| crystal | space group | system | method | remark | result | experiment |
|---|---|---|---|---|---|---|
| AsFMo | No. 160 | - | PBE | - | CBM effective mass 0.83 m_e | - |
| AsGa6N3P2 | No. 156 | - | PET-MAD-S 1.6 (machine-learned potential) | - | formation enthalpy -0.28 eV per atom | - |
| C2TiW | No. 166 | (10-10) facet, 5.2 Å film | LDA | - | work function Φ 4.63 eV | - |
| MoSeTe | No. 160 | 2D slab, 1 layer | LDA | doubtful | electron affinity (EA) 4.40 eV | - |
| HfN (hafnium mononitride) | No. 194 | neutral V(N), under +1% of biaxial strain in the (0001) plane, 36-atom cell | PBEsol | - | mean outward relaxation of the nearest neighbours around the defect 0.029 angstrom; maximum host-atom displacement 0.085 angstrom | - |
| CGa2S | No. 160 | (11-20) facet, 3.5 Å film | HSE06@PBE | - | valence band maximum below the vacuum level 5.97 eV | - |
| CaF2-type cobalt disilicide | - | (111) facet, 12.3 Å film | optB86b-vdW | - | work function Φ 5.15 eV | CoSi2 (Fm-3m): work function = 4.77 eV (photoemission in ultrahigh vacuum) |
| Al5GaN6 | - | (10-10) slab, about 9 Å thick ({11-20} on the underlying hexagonal axes), with B for the outermost Al | PBEsol | - | valence band maximum below the vacuum level 6.25 eV | - |
| Al2Au2Th | No. 129 | neutral Au(Th), 30-atom cell, from the pure elements | r2SCAN+D3(BJ)-ATM | - | energy of formation 4.05 eV | - |
| hexagonal sodium antimonide | No. 194 | (0001) facet, 9.5 Å film | PBE | - | E_surf 0.26 J m⁻² | - |
| rhombohedral boron nitride | - | 2D slab, 5 layers | HSE06@PBE | doubtful | valence band maximum below the vacuum level 6.13 eV | - |
| Ge2Rh2Sr | No. 139 | (101) facet, 11.8 Å film | r2SCAN | - | work function Φ 4.42 eV | - |
| Mo3S6Se2Ta | No. 6 | As(S) (site 1 of 6), 8.33% As | PBE+D3(BJ) | - | DOS within ~0.4 eV of EF 0.305 states/eV per atom | - |
| delta-tungsten mononitride | No. 187 | Mo(W), 25% Mo | LDA | - | DOS within ~0.4 eV of EF 0.502 states/eV per atom | - |
| MoSe4Ta | No. 187 | neutral O(i), 24-atom cell, from the pure elements | PBE+D3(BJ) | - | energy of formation -0.88 eV | - |
| Bi2SSb2Se3Te2 | No. 6 | 2D slab, 2 layers | PBE+D3(BJ) | - | harmonic mean of the directional hole effective masses 0.761 m_e | - |
| AlAs3GaIn | No. 44 | - | MACE-MPA-0 (machine-learned potential) | without LO-TO splitting | highest Γ-point phonon frequency 328 cm^-1 | - |
| As5Ga2In3 | No. 160 | (11-20) facet, 8.4 Å film | r2SCAN | - | calculated lowest direct bandgap 1.311 eV | - |
| As4LaSr2Ta | No. 12 | (100) facet, 14.3 Å film | PBE | - | ⟨dNN⟩ 2.803 angstrom; separation of the film's two opposite outermost atomic planes 13.23 angstrom; minimum interatomic distance 2.582 angstrom | - |
| Mo2Ta2W | No. 69 | (010) facet, 6.8 Å film | PBEsol | - | work function Φ 4.84 eV | - |
| PbSe2Sn | No. 166 | (11-20) facet, 6.4 Å film | PBEsol | - | E_surf 0.55 J m⁻² | - |
| A15 vanadium-gallium | - | - | PBE | - | length of lattice vector a 4.787 angstrom | a = 4.816 Å (A15) |
| monoclinic silver(I) carbonate | - | - | PBEsol | - | formation enthalpy -0.77 eV per atom | formation enthalpy = -506.14 kJ/mol, or -0.8743 eV/atom (298 K) |
| N5Nb3Ti2 | No. 187 | Hf(Ti), 25% Hf | rSCAN | - | DOS within ~0.4 eV of EF 0.416 states/eV per atom | - |
| C5HfSi4 | No. 82 | - | revTPSS | - | calculated largest energy gap near the Fermi level 1.690 eV; calculated energy separation between the highest filled and lowest empty states 1.690 eV | - |
| Ag4GePb2S8Si | No. 5 | - | PBEsol | - | cell volume per atom 23.2 Å³/atom | - |
| SbBr3 (antimony tribromide) | No. 12 | - | LDA | - | formation enthalpy -0.99 eV per atom | SbBr3 (orthorhombic): formation enthalpy = -259.4 kJ/mol, or -0.6721 eV/atom (298 K) |
| NbO6Pb2Ti | No. 123 | - | PBE | doubtful: the average over energy may be far from the value at the Fermi level itself, and can even change the other way | DOS within ~0.4 eV of EF 0.242 states/eV per atom | - |
| ScGaN2 | P3m1 | (11-20) surface, 5.1 Å film | PBE | - | valence band maximum below the vacuum level 4.40 eV | - |
| SnGe3O8 | C222 | - | rigid-ion Morse (force field) | - | cell volume per atom 10.9 Å³/atom | - |
| WMo3N4 | Fmm2 | O substituting for N (next to 5 Mo and 1 W), 1 in 12 | r2SCAN | - | DOS within ~0.4 eV of EF 0.516 states/eV per atom | - |
| AlAsBiGa | No. 24 | Si(Ga), under +2% of biaxial strain in the (001) plane ({001} on the underlying tetragonal axes), 25% Si | r2SCAN | - | calculated energy separation between the highest filled and lowest empty states 0.000 eV | - |